DFT results

1. LaCuPb (space group P6_3mc), fixed LaAgPb cell: DFT (r2SCAN) lowest optical phonon at the zone centre (negative if imaginary) 62.69 cm⁻¹
2. ScAs3Se6 (space group R3m), on the lattice of ScSb3Se6: r²SCAN+D3(BJ) mean distance to the nearest neighbour 2.704 Å, mean distance from the As site to its 6 nearest neighbours 2.777 Å
3. ordered AlAs0.2Sb0.8 (space group R3m), +1% strain applied along the [1-100] axis: DD-r²SCANH+SOC theoretical smallest direct gap 1.045 eV
4. VZrTaO6 (space group P4_2nm): DFT (PBEsol) theoretical band gap 0.00 eV
5. LaCuPdIn (space group R3m): DFT (PBEsol) theoretical band gap 0.00 eV
6. Ca2AuO2Br (space group R-3m), (0001) biaxial strain, ε = -3%: DFT (r2SCAN) strain normal to the (0001) plane 2.020 %
7. Ga2SbSe4 (space group I4/m): PET-OMAD-S (machine-learned potential) bulk modulus 23 GPa
8. ordered Cd0.25Zn0.75Se (space group Pmm2): r²SCAN+D3(BJ) (remark: doubtful: it includes the strain energy of another functional's geometry) formation energy -0.79 eV per atom
9. ordered HgS0.5Se0.5 (space group Pmn2_1): DFT (PBEsol) formation energy -0.20 eV per atom
10. Tl3In2Cl2Br3 (space group Cm), +2.4% biaxial strain in the (001) plane, other dimensions held: DFT (r2SCAN) (remark: without LO-TO splitting) highest zone-center phonon frequency 112 cm⁻¹
11. CoWN2 (space group P63mc): WC (remark: not the ground state) density of states within about 0.2 eV of the Fermi level 0.820 states/eV per atom, spin polarisation near the Fermi level -54.65 %, largest spin moment on one atom 2.068 μB
12. calcium trisulfide (space group Aea2), (001) biaxial strain, ε = -1.5%: DFT (LDA) theoretical smallest direct gap 0.603 eV
13. WPt (space group Pmma): r²SCAN+SOC theoretical band gap 0.00 eV
14. ferroelectric LN: revPBE0 volume 10.7 Å³ per atom [measured: volume = 10.62 Å³/atom (300 K, diffraction)]
15. Ga2AlAsSb2 (space group P3m1), +1.5% strain applied along the [0001] axis: DFT (LDA) density of states within about 0.2 eV of the Fermi level 0.035 states/eV per atom, energy relative to the unstrained cell 1.953 meV/atom, uniaxial stress, positive in tension 1.623 GPa
16. Ti2InGa (space group P4/mmm): optB86b-vdW density of states within about 0.2 eV of the Fermi level 0.765 states/eV per atom, mean Fermi velocity 3.207 10⁵ m/s